Simulation summary

In the lab, HfSiO4 (I41/amd) shows a volume of 10.73 Å³/atom (diffraction). We ran LDA on zircon-type hafnium silicate and found that its volume is 10 Å³/atom.
Experimentally, Li2Se (Fm-3m) at ambient pressure has a volume of 18.05 Å³/atom (diffraction). We ran PW91 on antifluorite Li2Se in Fm-3m (at 1.5 GPa) and found that its volume is 17 Å³/atom.
When MgSnP in P4/nmm is calculated with r2SCAN, the formation energy is -0.3 eV/atom.
When InBN$_2$ in P-4m2 is calculated with PBEsol, the mean electron effective mass is 0.16 m_e.
We ran PET-MAD-S 1.6 (machine-learned potential) on HfMoSi in P3m1 and found that its volume is 18 Å³/atom.
When YAl$_2$Si$_2$ in P-3m1 is calculated with PET-OMAD-S (machine-learned potential) (remark: without LO-TO splitting), the highest zone-center phonon frequency is 380 cm-1.
In the lab, AgInO2 (R-3m) shows a volume of 14.63 Å³/atom (diffraction). We ran SCAN on delafossite AgInO2 in R-3m and found that its volume is 15 Å³/atom.
In experiments on PbSe (Fm-3m), the band gap is 0.26 eV (NaCl type, at L). When rock-salt lead selenide in Fm-3m is calculated with LDA, the calculated band gap is 0.2 eV.